compound & symmetry & system & experiment & method & theoretical VBM–CBM gap [eV] \\
\hline
ScAlN2 & P3m1 & -1.2% biaxial strain in the (0001) plane & - & HSE06 & 4.42 \\
lithium niobite (NbLiO2) & - & at 16 GPa & - & GW (G0W0 from PBEsol) & 2.55 \\
H-phase AlTi2N & - & at 5 GPa & AlTi2N (MAX phase, P63/mmc) at ambient pressure: band gap = 0 eV (a metal, no gap) & WC & 0.00 \\
AlLiTe2 & I-42d & - & - & HSE06@PBE & 2.98 \\
SnHfO4 & I41/amd & - & - & PBE0@PBE & 4.93 \\
cubic ScN & - & biaxial ε_∥ = -3.6%, (001) plane & unstrained ScN (Fm-3m): band gap = 0.9 eV & PBEsol & 0.00 \\
HgY & Pm-3m & - & - & PBEsol & 0.00 \\
3C-SiC & F-43m & -1.6% uniaxial strain along [110] & unstrained SiC (β (cubic, diamond-type), F-43m): band gap = 2.2 eV & PBE0 & 3.02 \\
Zr2TiN3 & P-3m1 & constrained to the HfZr2N3 lattice & - & LDA+SOC & 0.00 \\
ZrSiC2 & P3m1 & +2.4% uniaxial strain along [11-20] & - & PBE & 1.00 \\
InB3N4 & P-43m & biaxial ε_∥ = +0.75%, (001) plane & - & HSE06@PBE & 4.54 \\
WTaZr2N2 & P4mm & - & - & r2SCAN & 0.00 \\
CdCO3 & R-3c & on the lattice of ZnCO3 & - & HSE06@PBE & 5.61 \\
AlGa2ScN4 & Cmmm & - & - & PBEsol & 0.35 \\
calcite-type ScBO3 & - & at 4.5 GPa & - & HSE06 & 6.47 \\
Ga3Pt2 & P-3m1 & - & - & PBE+SOC & 0.00 \\
L12-ordered CuPt3 & - & - & - & r2SCAN & 0.00 \\
LuBSe3 & R-3c & - & - & TPSS & 1.73 \\
Na2O & Fm-3m & -3% uniaxial strain along [001], other dimensions held & - & HSE06 & 3.51 \\
delafossite InAgO2 & R-3m & - & optical gap = 2.1 eV (from a Tauc plot, at an unstated temperature, by diffuse reflectance, on a powder) & PBEsol & 0.26 \\
rocksalt SrS & Fm-3m & biaxial ε_∥ = +3%, (111) plane & unstrained SrS (Fm-3m): band gap = 4.1 eV & HSE06@PBE & 3.40 \\
RbYS2 & R-3m & -1% biaxial strain in the (0001) plane & RbYS2 (R-3m): band gap = 4.04 eV (doped, band edge in photoluminescence excitation) & HSE06@PBE & 3.24 \\
ZnHgP & F-43m & - & - & LDA & 0.00 \\
rock-salt LiCl & Fm-3m & +3.6% biaxial strain in the (001) plane & unstrained LiCl (Fm-3m): band gap = 9.4 eV & PBEsol & 6.04 \\
Mg2CdS3 & I-4m2 & - & - & LAK & 3.45 \\
hexagonal La2O3 & P-3m1 & +1% uniaxial strain along [11-20] & unstrained La2O3 (P-3m1): band gap = 6.0 eV (indirect, approximate) & HSE06@PBE & 5.67 \\
cubic perovskite CaCsF3 & - & - & - & HSE06 & 9.10 \\
CaC2 & I4/mmm & under biaxial strain of +2.4% in the (100) plane, other dimensions fixed & - & optB88-vdW & 1.47 \\
half-Heusler FeVSb & - & at 2 GPa & - & GW (G0W0 from PBE) & 0.47 \\
MgCdS2 & P-4m2 & +3% biaxial strain in the (001) plane & - & HSE06@PBE & 3.04 \\
GaSb & - & under biaxial strain of +2% in the (001) plane, other dimensions fixed & unstrained GaSb (F-43m): band gap = 0.67 eV & r2SCAN & 0.00 \\
NaCl-type SrTe & - & biaxial ε_∥ = +0.8%, (001) plane & unstrained SrTe (Fm-3m): smallest direct gap = 3.6 eV (optical spectroscopy) & WC & 1.60 \\